GGA-PBEsol gives CoPd2 in Immm (spins up-down-up-down) an average DOS within approximately ±0.4 eV of the Fermi level of 1.388 states/eV per atom and a largest atomic spin magnetic moment of 1.971 μ_B.
PBEsol+SOC predicts that monoclinic TaRuCu3Pt in #8 (Cm chemical order, 42% hetero-pairs) has an average DOS within approximately ±0.4 eV of the Fermi level of 0.714 states/eV per atom.
GGA-PBEsol predicts that Mg2ZrTaN4 in Imma (Imma order with 62% unlike pairs) has an average DOS within approximately ±0.4 eV of the Fermi level of 0.137 states/eV per atom, a GH of 169.1 GPa, an E_VRH of 407.7 GPa, a frequency of the highest optical mode at Γ in the computed cell of 663.0 cm⁻¹, a total-energy difference E − E(ordered P2/m) of 16.57 meV atom⁻¹ and a Poisson's ratio (Voigt–Reuss–Hill average) of 0.205.
r²SCAN gives monoclinic Ca4Cu2S5O in #12 an average DOS within approximately ±0.4 eV of the Fermi level of 0.089 states/eV per atom.
mBEEF predicts that Sc8TeS3 in I4mm has an average DOS within approximately ±0.4 eV of the Fermi level of 0.698 states/eV per atom.
r²SCAN gives orthorhombic CaAuGa in #62 an average DOS within approximately ±0.4 eV of the Fermi level of 0.455 states/eV per atom.
GGA-PBEsol predicts that orthorhombic Nb11W in #71 (uniaxial strain ε = +1.5% along [010]) has an average DOS within approximately ±0.4 eV of the Fermi level of 1.298 states/eV per atom, a strain energy per atom of 0.893 meV atom⁻¹ and a σ (uniaxial, tension positive) of 0.959 GPa.
GGA-PBEsol predicts that monoclinic VMo2NbO8 in #10 ((100) plane strained biaxially by +1%) has an average DOS within approximately ±0.4 eV of the Fermi level of 0.588 states/eV per atom, a strain energy per atom of 1.786 meV atom⁻¹ and an average in-plane stress (tensile positive) of 2.828 GPa.
r2SCAN+rVV10 predicts that tetragonal Ti4CoCu8Al3 in #123 (pressurized to 8 GPa) has an average DOS within approximately ±0.4 eV of the Fermi level of 0.534 states/eV per atom, an electron spin polarization in an energy window around EF of 3.43 % and a largest atomic spin magnetic moment of 1.745 μ_B.
r²SCAN predicts that monoclinic HfSn3S4Te4 in #5 has an average DOS within approximately ±0.4 eV of the Fermi level of 0.305 states/eV per atom.
MS-B86bl gives tetragonal NbW5Mo2 in #139 an average DOS within approximately ±0.4 eV of the Fermi level of 0.449 states/eV per atom.
GGA-PBEsol predicts that trigonal Hf10Ga6N in #162 has an average DOS within approximately ±0.4 eV of the Fermi level of 0.677 states/eV per atom.
GGA-PBEsol gives orthorhombic Ca2RuO4 (dicalcium ruthenate) in #64 (pressurized to 8 GPa) an average DOS within approximately ±0.4 eV of the Fermi level of 0.406 states/eV per atom, an electron spin polarization in an energy window around EF of -6.25 % and a largest atomic spin magnetic moment of 0.691 μ_B. When Ca2RuO4 (S-Pbca (insulating)) at ambient pressure is measured, the ordered moment is 1.3 μB (for Ru, neutron powder diffraction).
r²SCAN predicts that cubic ordered Ta2.75Nb0.25Cr in #221 (uniaxial strain ε = +2% along [111]) has an average DOS within approximately ±0.4 eV of the Fermi level of 1.189 states/eV per atom, a strain energy per atom of 1.941 meV atom⁻¹ and a σ (uniaxial, tension positive) of 1.963 GPa.
AM05 predicts that monoclinic Cu2Al9 in #14 (shear strain of +6.75% between the [010] and [100] directions) has an average DOS within approximately ±0.4 eV of the Fermi level of 0.345 states/eV per atom.
r²SCAN gives monoclinic Ta4MoRuC2N4 in #8 ((001) plane strained biaxially by +1.5%) (remark: doubtful: the cells may differ in a second way, such as a distortion that only some of them made, so their differences needn't come from the stated change) an average DOS within approximately ±0.4 eV of the Fermi level of 0.428 states/eV per atom, a strain energy per atom of 7.434 meV atom⁻¹ and an average in-plane stress (tensile positive) of 4.434 GPa.
GGA-PBEsol predicts that monoclinic CoCu6Al7 in #10 ((001) biaxial strain, ε∥ = +1.5%, ε⊥ = 0) (remark: doubtful: the k-mesh, or the interpolation on it, may be too coarse) has an average DOS within approximately ±0.4 eV of the Fermi level of 0.270 states/eV per atom.
HSEsol gives tetragonal Nb5Ge3 an average DOS within approximately ±0.4 eV of the Fermi level of 0.340 states/eV per atom.
r²SCAN predicts that Ir6GaAl5 in Cmmm has an average DOS within approximately ±0.4 eV of the Fermi level of 0.330 states/eV per atom.
GGA-PBEsol predicts that cubic FeIr3 in #221 has an average DOS within approximately ±0.4 eV of the Fermi level of 1.103 states/eV per atom, a largest atomic spin magnetic moment of 2.239 μ_B and an orbital magnetic moment of the most magnetic element of 0.106 μ_B.
r²SCAN predicts that trigonal CoNi3Ge2 in #156 (same cell size and shape as PtNi3Ge2) has an average DOS within approximately ±0.4 eV of the Fermi level of 0.589 states/eV per atom, an electron spin polarization in an energy window around EF of -25.68 % and a largest atomic spin magnetic moment of 1.478 μ_B.
r2SCAN+D3(BJ) gives TaMo3SSe7 in Pm an average DOS within approximately ±0.4 eV of the Fermi level of 0.292 states/eV per atom.
r²SCAN predicts that monoclinic ordered NbAs0.5P0.5 in #8 (uniaxial strain ε = -1.5% along [001]) has an average DOS within approximately ±0.4 eV of the Fermi level of 0.244 states/eV per atom, a strain energy per atom of 2.826 meV atom⁻¹ and a σ (uniaxial, tension positive) of -3.571 GPa.
GGA-PBEsol predicts that monoclinic Zr6Sn3N2 in #12 has an average DOS within approximately ±0.4 eV of the Fermi level of 0.613 states/eV per atom.